| compound | space group | system | lab value | method | remark | result |
|---|---|---|---|---|---|---|
| S | P-1 | at 1.5 GPa | - | rev-vdW-DF2 | - | theoretical minimum direct energy gap 1.925 eV |
| Ca2HfSe4 | I4/mmm | - | - | HSEsol | - | theoretical minimum direct energy gap 0.930 eV |
| Mg3SnSi2O8 | C2/m | +2% biaxial strain in the (100) plane, other dimensions held | - | evGW0@PBEsol | - | theoretical minimum direct energy gap 4.376 eV |
| Cd5SSeTe3 | Cm | +4.5% biaxial strain in the (001) plane | - | HSE06 | - | theoretical minimum direct energy gap 1.229 eV; average in-plane stress (tensile positive) 1.942 GPa |
| CaZrN2 | P4/nmm | - | - | r2SCAN | - | theoretical minimum direct energy gap 1.936 eV |
| HgCr2O4 | I4_1/amd | -3% biaxial strain in the (100) plane, other dimensions held | - | PBEsol | - | theoretical minimum direct energy gap 0.507 eV |
| Cs2PbTe2 | Ibam | +2.4% biaxial strain in the (001) plane | - | GW (G0W0@r2SCAN) | - | theoretical minimum direct energy gap 2.608 eV |
| geikielite (MgTiO3) | - | -3% uniaxial strain along [0001] | unstrained MgTiO3 (geikielite, R-3): band gap 3.7 eV | B3PW91 | - | theoretical minimum direct energy gap 5.633 eV |
| hexagonal ZnIn2S4 | P6_3mc | - | band gap 2.4 eV (hexagonal, powder, UV-vis diffuse reflectance) | HSE06@PBE | - | theoretical minimum direct energy gap 1.239 eV |
| Cs2AlGaC4O12 | P-1 | -2% uniaxial strain along [100] | - | mBJ | - | theoretical minimum direct energy gap 6.479 eV |
| M-carbon (C) | C2/m | - | C (diamond, Fd-3m): smallest direct gap 7.3 eV | evGW0@r2SCAN | - | theoretical minimum direct energy gap 6.040 eV |
| Al2TeSe2 | P1 | - | - | HSE12 | - | theoretical minimum direct energy gap 3.308 eV |
| C4H3F2N | Pbca | at 2 GPa | - | HSE06+D3(BJ) | - | theoretical minimum direct energy gap 4.548 eV |
| NaSrHgBi | F-43m | -1.5% biaxial strain in the (001) plane | - | PBEsol+D3 | - | theoretical minimum direct energy gap 0.170 eV |
| Ga4Al2As3Sb3 | P3m1 | -1.5% biaxial strain in the (0001) plane | - | HSE06 | - | theoretical minimum direct energy gap 0.464 eV |
| LaNa2BiS4 | P-1 | - | - | r2SCANh | - | theoretical minimum direct energy gap 3.511 eV |
| Pb4Sb6S13 | P1 | at 1.5 GPa | - | HISS+SOC | - | theoretical minimum direct energy gap 1.600 eV; reciprocal of the direction-averaged inverse hole effective mass 0.720 m_0 |
| beta-HgS | F-43m | - | HgS (F-43m): optical gap 0.54 eV (film, absorption edge from transmission and reflection) | LDA+SOC | doubtful: the gap is so narrow that the bands may be crossed or inverted | theoretical minimum direct energy gap 0.083 eV |
| alpha-La2WO6 | - | - | - | r2SCAN | - | theoretical minimum direct energy gap 3.310 eV |
| Sc5YGaN7 | R3m | - | - | TASK | - | theoretical minimum direct energy gap 1.912 eV |
| SnO2 | P21/c | - | SnO2 (P42/mnm): band gap 3.6 eV (300 K, optical) | DD-PBE0 | - | theoretical minimum direct energy gap 2.406 eV |
| HgHfO3 | R-3 | at 6 GPa | - | HSE06@PBE | - | theoretical minimum direct energy gap 3.312 eV |
| AuInGeSe2S2 | C2 | - | - | PBEsol0 | - | theoretical minimum direct energy gap 2.317 eV |
| C18H12Br4 | P-1 | +1.2% biaxial strain in the (001) plane | - | M06-HF | - | theoretical minimum direct energy gap 6.774 eV |
| LaAlPAs | Cm | - | - | PBEsol | doubtful: the gap is so narrow that the bands may be crossed or inverted | theoretical minimum direct energy gap 0.142 eV |
| HfSnPtSe6 | R3 | at 3 GPa | - | TM | - | theoretical minimum direct energy gap 1.107 eV |
| Rn | Fm-3m | - | - | HSE03 | - | theoretical minimum direct energy gap 5.836 eV; reciprocal of the direction-averaged inverse hole effective mass 1.577 m_0 |
| Ti3Pt4Bi4 | I-42m | +2% biaxial strain in the (100) plane | - | evGW0@r2SCAN | - | theoretical minimum direct energy gap 1.083 eV |
| Sr2BiSbO6 | R-3 | at 8 GPa | - | N12-SX | - | theoretical minimum direct energy gap 4.425 eV |
| K5AgO2Se | P4/mmm | on the lattice of K5AgO2Po | - | HISS | - | theoretical minimum direct energy gap 3.278 eV; reciprocal of the direction-averaged inverse hole effective mass 1.715 m_0; Voigt–Reuss–Hill shear modulus 10.69 GPa; Hill-averaged Young's modulus 26.91 GPa; C11 34.52 GPa; C12 5.63 GPa |
| HgHfN2 | P3m1 | - | - | LDA | - | theoretical minimum direct energy gap 0.424 eV |
| MgCd2HgSe4 | P3m1 | - | - | PBE0 | - | theoretical minimum direct energy gap 1.842 eV |